Benchmark for KSrVO4 (Pnma)

Volume. Calculations give 15.12 Å³/atom with r2SCAN+rVV10, 15.17 Å³/atom with PET-OMAD-S (machine-learned potential), 16.1 Å³/atom with PBE and 15.41 Å³/atom with r2SCAN. In the lab it is 15.30 Å³/atom (diffraction).